compound, symmetry, method, remark, result, lab value
LiCrO2, P63mc, r2SCAN+U, -, "highest magnetic moment on any atom 2.41 μ_B; magnetic polarization J 0.00 T; lowest energy among non-FM spin configurations, referenced to FM -50 meV per magnetic atom", "LiCrO2 (R-3m): ordered moment 2.68 μB (for Cr, neutron diffraction)"
Sc13Fe2Sb3, P-6, PBE, -, "highest magnetic moment on any atom 0.62 μ_B; magnetic polarization J 0.03 T; absolute value of the spin polarization at EF 3 %; lowest energy among non-FM spin configurations, referenced to FM 1 meV per magnetic atom", -
cobaltous fluoride (CoF₂), P3̄m1, r2SCAN+U, -, "highest magnetic moment on any atom 2.66 μ_B; magnetic polarization J 0.50 T; lowest energy among non-FM spin configurations, referenced to FM -12 meV per magnetic atom", "CoF2 (rutile, P42/mnm): ordered moment 2.57 μB (powder, for Co, neutron diffraction)"
CoSc₂CrO₆, R3, PBE, -, "highest magnetic moment on any atom 2.18 μ_B; magnetic polarization J 0.34 T; lowest energy among non-FM spin configurations, referenced to FM 9 meV per magnetic atom", -
K₃VF₆, R3̄m, r2SCAN+U, the magnetic order is undecided, "highest magnetic moment on any atom 1.54 μ_B; magnetic polarization J 0.13 T; lowest energy among non-FM spin configurations, referenced to FM 0.0 meV per magnetic atom", -
RbIrF7, P-1, r2SCAN, -, "highest magnetic moment on any atom 1.05 μ_B; magnetic polarization J 0.25 T; absolute value of the spin polarization at EF 100 %; lowest energy among non-FM spin configurations, referenced to FM 0.0 meV per magnetic atom", -
CoFe₂Se₄, P2₁/m, r2SCAN, the magnetic order is undecided, highest magnetic moment on any atom 3.26 μ_B; magnetic polarization J 0.00 T; absolute value of the spin polarization at EF 0.0 %, -
KAgBr₃, Pnma, HSEsol, -, highest magnetic moment on any atom 0.21 μ_B; magnetic polarization J 0.00 T, -
Sr₂FeO₃Cl, P4/nmm, r2SCAN+rVV10, -, "highest magnetic moment on any atom 3.62 μ_B; magnetic polarization J 0.00 T; lowest energy among non-FM spin configurations, referenced to FM -255 meV per magnetic atom", "ordered moment 3.929 μB (for Fe, 4 K, neutron powder diffraction)"
Ba2FeUO6, Fm-3m, r2SCAN+U, -, "highest magnetic moment on any atom 4.01 μ_B; magnetic polarization J 0.48 T; lowest energy among non-FM spin configurations, referenced to FM 19.2 meV per magnetic atom", -
Ba2Sb, I4/mmm, PBE, -, "highest magnetic moment on any atom 0.05 μ_B; magnetic polarization J 0.05 T; absolute value of the spin polarization at EF 8 %; lowest energy among non-FM spin configurations, referenced to FM 4 meV per magnetic atom", -
K₄FeCrS₄, I222, r2SCAN, -, "highest magnetic moment on any atom 3.34 μ_B; magnetic polarization J 0.00 T; lowest energy among non-FM spin configurations, referenced to FM -427 meV per magnetic atom", -
NaMnPd₂O₆, C2, r2SCAN+U, the magnetic order is undecided, "highest magnetic moment on any atom 3.39 μ_B; magnetic polarization J 0.35 T; lowest energy among non-FM spin configurations, referenced to FM 0.0 meV per magnetic atom", -
Ba2FeF6, I4/mmm, r2SCAN+U, -, "highest magnetic moment on any atom 3.38 μ_B; magnetic polarization J 0.00 T; lowest energy among non-FM spin configurations, referenced to FM -31 meV per magnetic atom", "ordered moment 3.46 μB (for Fe, 4.2 K)"
Ba2ZnGa2Si, P-6m2, r2SCAN, -, "highest magnetic moment on any atom 0.07 μ_B; magnetic polarization J 0.01 T; absolute value of the spin polarization at EF 36 %; lowest energy among non-FM spin configurations, referenced to FM 4 meV per magnetic atom", -
CsKPd2F6, Fm-3m, HSE06, -, highest magnetic moment on any atom 1.38 μ_B; magnetic polarization J 0.00 T, -
Cr₂AsO₆, P4₂/mnm, r2SCAN+U, -, "highest magnetic moment on any atom 2.15 μ_B; magnetic polarization J 0.68 T; absolute value of the spin polarization at EF 100 %; lowest energy among non-FM spin configurations, referenced to FM 30.4 meV per magnetic atom", -
EuB2O3F2, P31m, r2SCAN+rVV10, the magnetic order is undecided, "highest magnetic moment on any atom 6.81 μ_B; magnetic polarization J 1.05 T; lowest energy among non-FM spin configurations, referenced to FM 0.0 meV per magnetic atom", -
CePt₂Sn₂, P4/nmm, r2SCAN, the magnetic order is undecided, "highest magnetic moment on any atom 1.05 μ_B; magnetic polarization J 0.00 T; absolute value of the spin polarization at EF 0.0 %; lowest energy among non-FM spin configurations, referenced to FM -2 meV per magnetic atom", -
cubic dipotassium hexabromorhenate, -, r2SCAN+rVV10, -, highest magnetic moment on any atom 1.96 μ_B; magnetic polarization J 0.00 T, -
BiOsO₄, C2/c, r2SCAN, -, "highest magnetic moment on any atom 1.12 μ_B; magnetic polarization J 0.00 T; lowest energy among non-FM spin configurations, referenced to FM -208 meV per magnetic atom", -
La2Fe2O3Te2, I4/mmm, r2SCAN, -, "highest magnetic moment on any atom 3.20 μ_B; magnetic polarization J 0.00 T; lowest energy among non-FM spin configurations, referenced to FM -24.9 meV per magnetic atom", -
Pd2FeAl, I4/mmm, r2SCAN, -, "highest magnetic moment on any atom 3.25 μ_B; magnetic polarization J 0.00 T; absolute value of the spin polarization at EF 0.0 %; lowest energy among non-FM spin configurations, referenced to FM -20 meV per magnetic atom", -
Rb2NaOsO6, Fmm2, r2SCAN, -, "highest magnetic moment on any atom 0.80 μ_B; magnetic polarization J 0.08 T; lowest energy among non-FM spin configurations, referenced to FM 0.0 meV per magnetic atom", -